| Compound | Symmetry | Case | Method | Remark | Result | lab value |
|---|---|---|---|---|---|---|
| fergusonite LaNbO4 | C2/c | point defect Ga_Nb, 1 in 4 | DD-RSH-CAM | doubtful | computed max. energy gap near EF 3.807 eV | LaNbO4 (C2/c): optical gap = 4.35 eV (from a fit that allows for excitons, at an unstated temperature, by diffuse reflectance, on a powder) |
| MgCd4Se5 | - | (010) film, about 9 Å thick ({110} on the underlying cubic axes), with S for the outermost Se | GAM | - | ionisation energy 5.94 eV | - |
| Cu2GaAlO4 | Imm2 | point defect Hg_Cu (site 2 of 3), 1 in 8 | r2SCAN | - | a-axis length 2.910 Å; cell length b 23.22 Å; unit-cell parameter c 5.053 Å; average nearest-neighbor distance at the 2-coordinate dopant site 2.166 Å; ΔV/V (per-atom volumes) 2.611 % | - |
| HfTi2VO8 | Cm | point defect v_O⁰ (site 8 of 8), 36-atom cell | PBEsol | - | M_tot per cell 5 Bohr magnetons; maximum spin magnetic moment on a single atom 1.122 Bohr magnetons | - |
| AuAgS4 | P2/c | - | DD-r2SCANH | - | computed max. energy gap near EF 0.927 eV; computed electronic gap between occupied and empty levels 0.927 eV | - |
| LaInOSe2 | P4/nmm | - | PBEsol | - | computed band gap 0.77 eV | - |
| Hf5Zr3N8O4 | Imm2 | - | r2SCAN | - | enthalpy of mixing ΔH_mix from the I4/mmm end members Hf2N2O and Zr2N2O 0.766 meV per atom | - |
| Ge5Si2C9 | Pm | - | optB86b-vdW | - | density of states N(E) averaged over approximately EF ± 0.4 eV 0.146 states/eV per atom | - |
| Ca6Sn2NF | I4/mmm | point defect Ge_Sn, 1 in 6 | GW (G0W0 from r2SCAN) | - | computed max. energy gap near EF 0.950 eV; computed electronic gap between occupied and empty levels 0.950 eV | - |
| HfPt3Pd4 | Immm | (100) surface plane, 9.8 Å film | BEEF-vdW | - | density of states N(E) averaged over approximately EF ± 0.2 eV 0.928 states/eV per atom | - |
| BeCdSe2 | Pna21 | (100) surface plane, 13.5 Å film | HSE12s | - | computed direct gap Eg,dir 2.938 eV | - |
| LuCu2O4 | I41/a | point defect Cd_Cu, 1 in 8 | BEEF-vdW | doubtful: it includes the strain energy of another functional's geometry | substitution energy E_sub -0.17 eV | - |